Simulation summary

Within PBEsol, As_O (site 1 of 4) in CdZn3O4 (space group P2_1, monoclinic) (1 in 16) is found to have a total magnetic moment per cell of 1.074 μB and a maximum site-projected spin moment of 0.282 μB.
Pt_In (6-fold site) in In3Se4 (space group R-3m, rhombohedral) (1 in 12) was studied in r2SCAN+rVV10, where its ΔE_sub equals 0.67 eV.
YbVO3 (space group Pnma) was studied in PBEsol, where its average volume per atom equals 10.6 Å³ per atom. When it is measured, the volume is 10.99 Å³/atom (diffraction).
Within PBEsol, NbTe4 (niobium tetratelluride) (space group P4/mcc, tetragonal) is found to have an average volume per atom of 28.6 Å³ per atom. In the lab, it shows a volume of 28.88 Å³/atom (diffraction).
Within r2SCAN+D3(BJ)-ATM, SiO2 (silica) (space group C2/m, monoclinic) (remark: doubtful: it includes the strain energy of another functional's geometry) is found to have a formation enthalpy of -3.00 eV per atom. When SiO2 (alpha quartz, P3121) is measured, the formation enthalpy is -910.7 kJ/mol (single crystal, 298.15 K).
the (10-10) TiCu2 surface (space group P6_3/mmc, hexagonal) (12.5 Å film) was studied in PBEsol, where its γ_surf equals 1.92 J/m^2.
Sn_As in GaAs (gallium arsenide) (space group P4_2/mnm, tetragonal) (1 in 16) was studied in PBEsol, where its ΔE_sub equals 1.47 eV.
Within HSEsol, LiAgMoO4 (space group I-4, tetragonal) is found to have a computed lowest direct bandgap of 4.768 eV.
Within r²SCAN, Sc2FeSiGe (space group C2/m, monoclinic) is found to have an average volume per atom of 16.4 Å³ per atom.
Pb3CdTe4 (space group R-3m) was studied in HSE06, where its formation enthalpy equals -0.45 eV per atom.
the (100) La2NBi surface (space group P4/nmm, tetragonal) (9.5 Å film) was studied in HSE06, where its conduction band minimum below the vacuum level equals 2.25 eV.
Within HSE06, a slab model of the (010) surface of Hf5TaC6 (about 15 Å thick ({110} on the underlying cubic axes), with Si for the outermost C) is found to have a density of electronic states g(E) within roughly 0.2 eV on either side of the Fermi level of 0.258 states/eV per atom.